Relaxed structures from a DFT study of interstitial Si in La2O3 (P-3m1)

They can include metastable forms and reference structures, such as a clean host or a free molecule. Learned potentials proposed many of the starting structures, and made any amorphous part.

A periodic cell (La48O72Si, charge +4), relaxed in r2SCAN:
121
Lattice="-11.8058 -6.8161 0 0 -13.6322 0 -7.8705 0 12.2532" pbc="T T T"
O -11.816 -13.581 0.031
O -1.92 -10.246 0.019
O -3.892 -13.761 0.062
O -3.93 -6.819 0.067
O -7.775 -6.666 0.07
O -5.896 -3.416 0.144
O -1.887 -3.338 0.09
O -9.855 -17.313 0.185
La -9.544 -8.055 0.747
La -2.017 -1.108 1.324
La -11.859 -18.158 1.518
La -9.847 -14.776 1.539
La -7.866 -11.373 1.519
La -3.935 -11.36 1.533
La -5.869 -7.925 1.525
La -1.978 -7.938 1.532
La -7.775 -4.482 1.453
La -5.85 -14.782 1.563
La -11.782 -11.356 1.571
La -3.909 -4.53 1.558
O -11.443 -8.914 1.962
O -7.957 -9.015 2.125
O -11.816 -15.896 2.175
O -7.853 -15.88 2.162
O -9.851 -12.51 2.197
O -5.89 -12.508 2.178
O -2.008 -12.517 2.17
O -3.943 -9.099 2.18
O -5.878 -5.668 2.201
O -1.93 -5.658 2.203
O -3.777 -2.205 2.34
O -10.542 -6.454 2.435
Si -11.253 -7.76 3.102
O -12.747 -7.734 3.761
O -8.024 -4.617 3.83
O -7.85 -11.346 3.944
O -11.775 -18.132 3.997
O -13.79 -14.779 3.982
O -9.844 -14.794 3.961
O -5.901 -14.783 3.986
O -3.941 -11.361 3.987
O -11.816 -11.28 4.026
O -5.956 -7.969 3.956
O -3.978 -4.582 3.959
O -10.168 -8.146 4.26
La -11.819 -15.886 4.628
La -7.88 -15.921 4.599
La -13.815 -12.518 4.621
La -9.815 -12.528 4.636
La -5.905 -12.504 4.614
La -7.9 -9.107 4.582
La -3.972 -9.084 4.625
La -5.964 -5.696 4.6
La -13.754 -19.241 4.654
La -4.025 -2.358 4.722
La -9.848 -5.592 4.861
La -11.841 -9.447 5.409
O -15.509 -6.945 6.008
O -5.91 -3.419 6.033
O -13.805 -17.095 6.145
O -7.865 -13.669 6.106
O -13.928 -10.291 6.056
O -5.96 -10.183 6.135
O -7.978 -6.79 6.093
O -3.961 -6.819 6.131
O -9.767 -3.477 6.137
O -11.778 -13.633 6.181
O -9.78 -10.4 6.158
O -11.832 -6.689 6.377
La -13.774 -14.811 7.626
La -9.815 -14.803 7.625
La -15.741 -11.465 7.613
La -7.861 -11.342 7.606
La -5.92 -7.98 7.646
La -15.717 -18.123 7.658
La -13.782 -7.851 7.694
La -9.829 -7.891 7.727
La -11.821 -4.566 7.718
La -7.854 -4.555 7.707
La -5.897 -1.154 7.657
La -11.765 -11.586 7.813
O -11.818 -9.203 8.108
O -5.856 -12.534 8.235
O -15.755 -15.89 8.311
O -11.798 -15.904 8.287
O -13.779 -12.569 8.332
O -15.733 -9.133 8.252
O -7.9 -9.055 8.312
O -5.926 -5.722 8.305
O -7.811 -2.265 8.319
O -9.769 -12.568 8.352
O -9.809 -5.662 8.376
O -13.813 -5.64 8.392
O -15.716 -11.452 10.026
O -7.842 -11.301 10.025
O -15.733 -18.122 10.111
O -13.771 -14.816 10.095
O -9.841 -14.812 10.077
O -13.714 -7.959 10.083
O -9.89 -7.961 10.117
O -7.86 -4.538 10.121
O -17.723 -14.828 10.161
O -11.795 -11.422 10.157
O -11.793 -4.546 10.164
O -17.606 -7.972 10.262
La -15.601 -9.251 10.592
La -17.721 -19.227 10.665
La -11.806 -15.904 10.72
La -7.896 -2.278 10.706
La -15.723 -15.87 10.76
La -13.792 -12.57 10.8
La -17.71 -12.527 10.773
La -9.742 -12.515 10.754
La -11.805 -9.144 10.775
La -7.92 -9.077 10.754
La -13.763 -5.675 10.793
La -9.819 -5.68 10.816
O -7.92 -13.572 12.068
O -15.715 -13.612 12.249
O -17.582 -10.323 12.217
O -13.79 -10.239 12.199

A periodic cell (La24O36Si, charge +4), relaxed in HSE06 with forces of up to 0.15 eV/Å left:
61
Lattice="7.8705 0 -6.1266 -3.9353 6.8161 -6.1266 3.9353 6.8161 6.1266" pbc="T T T"
O 5.126 7.192 -9.802
Si 4.428 5.885 -9.135
O 2.927 5.828 -8.478
O 3.955 9.194 -8.24
O 5.509 5.53 -7.966
La 2.053 8.004 -7.576
La 5.909 8.095 -7.42
La 3.882 4.234 -6.786
O 0.269 6.765 -6.171
O 7.737 6.955 -6.169
O 5.957 3.24 -6.072
O 6.072 10.265 -6.148
O 1.924 10.22 -6.026
O 3.873 7.004 -5.902
La -1.724 5.622 -5.409
La 5.917 12.568 -4.946
La 0.076 9.192 -4.726
La 7.813 2.323 -4.624
La 5.913 5.817 -4.56
La 3.893 9.085 -4.586
La 1.893 5.785 -4.484
La 7.87 9.192 -4.52
La 3.984 2.103 -4.42
O 8.213 11.58 -4.177
O 3.911 4.498 -4.117
O 7.844 4.617 -4.008
O -0.185 4.706 -3.956
O 4.105 11.465 -3.977
O 5.902 1.052 -3.879
O 1.925 8.005 -3.858
O 5.932 8.038 -3.893
O -0.186 9.079 -2.362
O -0.029 2.4 -2.274
O 5.85 5.707 -2.183
O 9.811 5.697 -2.234
O 3.896 9.132 -2.205
O 3.955 2.294 -2.1
O 1.893 5.633 -2.062
O 7.813 9.229 -2.066
O 2.068 12.478 -2.042
La 4.112 11.331 -1.699
La -0.053 11.358 -1.668
La 1.855 1.238 -1.598
La -0.148 4.586 -1.572
La 7.848 4.61 -1.593
La 9.843 7.999 -1.582
La 3.93 4.597 -1.547
La 1.897 8.007 -1.493
La 5.825 7.971 -1.488
O 3.913 6.877 -0.062
O 2.02 10.208 -0.094
O 5.668 10.294 -0.064
O 7.927 6.795 0.048
O 1.937 3.076 0.175
La 1.945 5.738 1.477
La 5.946 5.701 1.503
La 3.884 9.149 1.461
O 3.953 4.615 2.089
O 1.912 7.984 2.127
O 5.853 7.95 2.147
O 3.856 6.911 5.888

A periodic cell (La24O36Si, charge +4), relaxed in DD-RSH-CAM:
61
Lattice="7.8705 0 -6.1266 -3.9353 6.8161 -6.1266 3.9353 6.8161 6.1266" pbc="T T T"
O 5.11 7.182 -9.795
Si 4.431 5.881 -9.133
O 2.945 5.836 -8.478
O 3.952 9.203 -8.243
O 5.508 5.527 -7.977
La 2.059 8.004 -7.58
La 5.909 8.105 -7.431
La 3.889 4.231 -6.796
O 0.27 6.761 -6.167
O 7.725 6.959 -6.174
O 5.956 3.238 -6.076
O 6.085 10.264 -6.15
O 1.928 10.223 -6.02
O 3.878 7.019 -5.904
La -1.73 5.621 -5.407
La 5.91 12.566 -4.932
La 0.093 9.212 -4.724
La 7.804 2.317 -4.619
La 5.917 5.822 -4.559
La 3.893 9.081 -4.578
La 1.89 5.791 -4.481
La 7.864 9.19 -4.502
La 3.99 2.105 -4.414
O 8.216 11.581 -4.163
O 3.911 4.501 -4.136
O 7.848 4.619 -4.017
O -0.184 4.703 -3.964
O 4.103 11.463 -3.959
O 5.894 1.047 -3.871
O 1.927 8.001 -3.854
O 5.931 8.037 -3.893
O -0.181 9.082 -2.362
O -0.031 2.404 -2.283
O 5.848 5.704 -2.189
O 9.811 5.702 -2.242
O 3.893 9.119 -2.205
O 3.953 2.295 -2.102
O 1.895 5.627 -2.064
O 7.815 9.223 -2.057
O 2.059 12.49 -2.025
La 4.084 11.312 -1.685
La -0.057 11.361 -1.674
La 1.845 1.247 -1.6
La -0.152 4.587 -1.594
La 3.932 4.594 -1.557
La 7.851 4.617 -1.608
La 9.85 8 -1.588
La 1.895 8.002 -1.498
La 5.821 7.97 -1.5
O 3.917 6.873 -0.068
O 2.022 10.213 -0.092
O 5.675 10.297 -0.076
O 7.936 6.783 0.057
O 1.939 3.034 0.195
La 1.951 5.746 1.484
La 5.953 5.705 1.517
La 3.891 9.145 1.454
O 3.956 4.629 2.092
O 1.913 7.989 2.123
O 5.86 7.954 2.149
O 3.842 6.908 5.889

A periodic cell (La24O36Si, charge +4), relaxed in r2SCAN with forces of up to 0.11 eV/Å left:
61
Lattice="7.8705 0 -6.1266 -3.9353 6.8161 -6.1266 3.9353 6.8161 6.1266" pbc="T T T"
O 5.121 7.193 -9.802
Si 4.431 5.878 -9.134
O 2.927 5.826 -8.479
O 3.956 9.191 -8.238
O 5.513 5.524 -7.961
La 2.053 7.997 -7.574
La 5.905 8.084 -7.414
La 3.877 4.245 -6.774
O 0.276 6.773 -6.168
O 7.74 6.949 -6.163
O 6.074 10.268 -6.151
O 5.96 3.24 -6.069
O 1.931 10.224 -6.031
O 3.872 7 -5.901
La -1.728 5.636 -5.416
La 5.924 12.57 -4.949
La 0.074 9.179 -4.728
La 7.813 2.318 -4.623
La 5.912 5.812 -4.558
La 3.89 9.095 -4.594
La 1.895 5.783 -4.467
La 7.861 9.188 -4.518
La 3.984 2.107 -4.431
O 8.222 11.567 -4.176
O 3.91 4.498 -4.103
O 7.846 4.614 -4.014
O 4.108 11.472 -3.988
O 5.899 1.046 -3.881
O -0.195 4.72 -3.948
O 1.925 8.003 -3.852
O 5.927 8.038 -3.895
O -0.187 9.067 -2.358
O -0.036 2.398 -2.277
O 5.853 5.706 -2.173
O 9.82 5.697 -2.244
O 3.897 9.14 -2.204
O 3.951 2.285 -2.099
O 7.81 9.242 -2.061
O 2.067 12.487 -2.052
O 1.899 5.634 -2.039
La 4.115 11.347 -1.698
La -0.044 11.353 -1.678
La 1.849 1.239 -1.608
La -0.148 4.583 -1.553
La 7.857 4.61 -1.589
La 9.839 8 -1.579
La 3.935 4.586 -1.526
La 1.898 8.012 -1.481
La 5.822 7.977 -1.483
O 3.919 6.875 -0.061
O 2.023 10.216 -0.103
O 5.662 10.295 -0.056
O 7.923 6.798 0.037
O 1.934 3.066 0.173
La 1.947 5.737 1.458
La 5.943 5.696 1.488
La 3.881 9.16 1.452
O 3.949 4.606 2.074
O 1.911 7.986 2.118
O 5.849 7.954 2.133
O 3.855 6.911 5.889
